First-principles data

With PBE0@PBE, we obtain for As substituting for P in zinc-blende AlP (F-43m) (1 in 16) a calculated largest Eg near the Fermi energy of 2.823 eV and a calculated energy gap between occupied and unoccupied states of 2.823 eV. As measured, undoped AlP (cubic, F-43m) has a band gap of 2.4 eV (298 K).

With HSE06@PBE, we obtain for lithium substituting for sodium in Na2CaOF2 (P4/mmm) (sublattice concentration 1/8) a calculated largest Eg near the Fermi energy of 3.816 eV and a calculated energy gap between occupied and unoccupied states of 3.816 eV.

Calculations on aluminum substituting for silicon (site 2 of 3) in PbSiC2 (P3m1) (sublattice concentration 1/9) with SCAN yield a calculated largest Eg near the Fermi energy of 0.392 eV and a calculated energy gap between occupied and unoccupied states of 0.000 eV.

With r²SCAN, we obtain for Na substituting for K in K2PdCl4 (P4/mmm) (1 in 8) a calculated largest Eg near the Fermi energy of 2.329 eV and a calculated energy gap between occupied and unoccupied states of 1.675 eV. Experimentally, undoped K2PdCl4 (P4/mmm) has an optical gap of 1.83 eV (single crystal, 8 K, optical absorption).

Calculations on ordered In0.25Ga0.75N (P3m1) with LDA yield a calculated largest Eg near the Fermi energy of 0.755 eV and a calculated energy gap between occupied and unoccupied states of 0.755 eV. In experiments on In0.25Ga0.75N (alloy, P63mc), the band gap is 2.55 eV (film, 105 nm, 295 K, optical transmission).

With PBEsol, we obtain for N substituting for O (next to 1 W) in WMoO6 (P4cc) (1 in 24) a calculated largest Eg near the Fermi energy of 0.249 eV and a calculated energy gap between occupied and unoccupied states of 0.000 eV.

With HSE06@PBE, we obtain for demicheleite-(I) (bismuth sulfoiodide) (Pnma) a calculated largest Eg near the Fermi energy of 2.599 eV and a calculated energy gap between occupied and unoccupied states of 2.599 eV. As measured, it has an optical gap of 1.64 eV (optical absorption).

With PBE+U, we obtain for Bi2FeAlO6 (R3) a calculated largest Eg near the Fermi energy of 1.985 eV and a calculated energy gap between occupied and unoccupied states of 1.985 eV.

With HSE06@PBE, we obtain for a neutral La-on-Bi antisite in LaBi2O4Cl (P4/mmm) (32-atom cell) a calculated largest Eg near the Fermi energy of 2.753 eV and a calculated energy gap between occupied and unoccupied states of 2.753 eV. When undoped LaBi2O4Cl (P21/c) is measured, the band gap is 2.79 eV (powder, optical absorption edge).

Calculations on ordered Al0.6Ga0.4N (R-3m) with RPBE yield a calculated largest Eg near the Fermi energy of 2.109 eV and a calculated energy gap between occupied and unoccupied states of 2.109 eV. Measurements on Al0.6Ga0.4N (alloy, P63mc) find a band gap of 5.0 eV (film, 10 K, band-edge photoluminescence peak).

With HSE06, we obtain for nitrogen substituting for oxygen in ordered Mg0.5Zn0.5O (R-3m) (sublattice concentration 1/14) a calculated largest Eg near the Fermi energy of 2.182 eV, a calculated energy gap between occupied and unoccupied states of 1.386 eV, a total magnetic moment per cell of 1 μB and a maximum atom-resolved spin moment of 0.472 μB. As measured, Mg0.5Zn0.5O (alloy) has a band gap of 4.5 eV (film, metastable solid solution).

Calculations on 2H-SnS2 (P-3m1) with r2SCAN+rVV10 yield a calculated largest Eg near the Fermi energy of 1.618 eV and a calculated energy gap between occupied and unoccupied states of 1.618 eV. When SnS2 (P-3m1) is measured, the band gap is 2.28 eV (single crystal, XPS and inverse photoemission).